| Formula | Symmetry | System | observed | Theory | Volume [Å^3/atom] |
|---|---|---|---|---|---|
| Sb$_2$STe$_2$ | Cm, #8 | at 6 GPa | - | PET-OMAD-S+D3(BJ) (machine-learned potential) | 24 |
| AlB$_4$N$_3$P$_2$ | Fmm2, #42 | - | - | r2SCAN+rVV10 | 13 |
| Al$_3$Ga$_5$Te$_3$Se$_5$ | P3m1, #156 | at 0.5 GPa | - | r2SCAN+D3(BJ) | 26 |
| GaSeF | C2/m | - | - | vdW-DF-cx | 19 |
| GaCr$_6$P | Pm$\bar{3}$, #200 | - | - | DFT-r2SCAN | 11 |
| RhCr$_2$Ta$_3$ | P4/mmm, #123 | - | - | DFT-PBEsol | 15 |
| SrCu2Se4 | I41/a | +1.2% biaxial strain in the (001) plane | - | DFT-PBEsol | 24 |
| Ga$_3$ZnFe$_4$ | R$\bar{3}$m, #166 | - | - | DFT-PBEsol | 12 |
| SiGe$_3$ | P3m1, #156 | -1.5% biaxial strain in the (0001) plane | - | Tersoff (force field) | 21 |
| ScO2 | C2/m | -1.2% biaxial strain in the (001) plane | - | DFT-HSE06 | 10 |
| rock-salt PbTe | Fm$\bar{3}$m, #225 | - | volume = 33.60 Å³/atom (diffraction) | DFT-PBEsol | 33 |
| Mg$_2$Pb$_2$SSe$_3$ | P4mm, #99 | at 1.5 GPa | - | SevenNet-l3i5 (machine-learned potential) | 24 |
| RuZrSi | Pnma, #62 | +2.4% uniaxial strain along [001] | unstrained RuZrSi (P-62m): volume = 15.78 Å³/atom (diffraction) | SevenNet-0 (machine-learned potential) | 16 |
| C$_6$H$_2$F$_4$ | P2$_1$/c, #14 | - | volume = 11.81 Å³/atom (173 K, diffraction) | PET-MAD-S 1.6+D3(BJ) (machine-learned potential) | 11 |
| IrLi$_2$AgH$_6$ | P$\bar{3}$m1, #164 | - | - | AM05 | 11 |
| Co$_6$MoTi | P$\bar{6}$m2, #187 | - | - | EAM (force field) | 12 |
| Ag$_4$Pd$_2$Ti | C2/m, #12 | -0.5% uniaxial strain along [010] | - | DFT-PBEsol | 16 |
| ZnFeSc$_4$ | P4/mmm, #123 | - | - | MACE-MPA-0 (machine-learned potential) | 20 |
| NiPdK$_2$H$_6$ | P$\bar{3}$m1, #164 | - | - | MACE-MPA-0 (machine-learned potential) | 14 |
| GaZnLa | Imm2, #44 | - | - | PET-OMat-S (machine-learned potential) | 23 |
| Zr$_5$SSe$_9$ | P3m1, #156 | - | - | r2SCAN+D3(BJ) | 25 |
| Au$_4$Ti | Pnma, #62 | - | - | DFT-HSE06 | 17 |
| Hf$_4$C$_2$TeSe | P$\bar{6}$m2, #187 | - | - | DFT-PBEsol | 16 |
| Sn$_2$PtZrS$_8$ | C2/m, #12 | - | - | DFT-r2SCAN | 23 |
| MnCs$_3$Cl$_5$ | I4/mcm, #140 | - | - | DFT-PBEsol | 34 |
| Ir$_3$Ru$_2$NiBa$_3$As$_6$ | F222, #22 | +1.2% biaxial strain in the (100) plane | - | DFT-HSE06 | 21 |
| CaCN$_2$ | P6$_3$/mmc, #194 | - | CaCN2 (R-3m): volume = 14.54 Å³/atom (diffraction) | DFT-PBEsol | 14 |
| TeS$_2$ | P$\bar{3}$m1, #164 | - | - | r2SCAN+D3(BJ) | 24 |
| Li$_9$NS$_3$ | Pm$\bar{3}$m, #221 | - | - | DFT-PBEsol | 12 |
| CCl$_3$F$_3$Si | C2/m, #12 | +0.8% uniaxial strain along [100] | unstrained CCl3F3Si (C2/m): volume = 21.24 Å³/atom (diffraction) | r2SCAN+D3(BJ) | 21 |
| Nb2WMo | Fm-3m | - | - | BLYP | 18 |
| Heusler Co$_2$MnSi | Fm$\bar{3}$m, #225 | -1.2% biaxial strain in the (001) plane | unstrained Co2MnSi (Fm-3m): volume = 11.09 Å³/atom (diffraction) | DFT-r2SCAN | 11 |